Calculated properties

Q: What does hybrid DFT (HSE06) give for Tl₂ZrCl₄IBr in Cm (+3% (001) biaxial strain)?
A: The calculated band gap is 3.4 eV.

Task: estimate the DFT (r2SCAN) result for Sn₆S₃TeSe₂ in Cm (remark: doubtful: the gap is so narrow that the bands may be inverted).
Answer: hole mass (harmonic mean over directions) 0.180 m_e

Task: estimate the hybrid DFT (HSE06) result for Ti₂PdAu in Fm3̄m (in the Sc₂PdAu lattice).
Answer: density of states within about 0.2 eV of the Fermi level 0.447 states/eV per atom, spin polarisation near the Fermi level -16.07 % and largest spin moment on one atom 1.258 μB

Task: estimate the vdW-DF3-opt1 result for WAg₂Cu in I4/mmm (in the WRh₂Cu lattice).
Answer: calculated band gap 0.0 eV

Task: estimate the hybrid DFT (HSE06) result for CsK3Cl4 in Cmmm (+1.5% biaxial strain in the (010) plane).
Answer: longest distance from Cl to its first shell of neighbours 3.435 Å and strain normal to the (010) plane -0.515 %

Task: estimate the DFT-PBEsol result for Mg₃Ir₂PdIn₃ in P6̄2m.
Answer: volume 17 Å³/atom

Task: estimate the DFT-PBEsol result for hexagonal close-packed Ti.
Answer: volume 17 Å³/atom
In the lab, it shows a volume of 17.64 Å³/atom (diffraction).

Q: What does DFT (r2SCAN) give for Ga₂AlAs₂P in Cm?
A: The volume is 22 Å³/atom.

Q: What does PET-OMat-S (machine-learned potential) give for MgZrRuAg in P4mm (remark: without LO-TO splitting)?
A: The highest zone-center phonon frequency is 263 cm-1.

Task: estimate the DFT (r2SCAN) result for Sn₄S₃Te in C2/m.
Answer: mean distance from the Sn site to its 6 nearest neighbours 2.984 Å

Q: What does SCAN+rVV10 give for CaCrMnP₂ in I4̄m2 (remark: doubtful: it includes the strain energy of another functional's geometry)?
A: The formation energy is -0.7 eV/atom.

Q: What does DFT (r2SCAN) give for Ag₃PdNi in P2/m (16 GPa)?
A: The density of states within about 0.2 eV of the Fermi level is 0.479 states/eV per atom.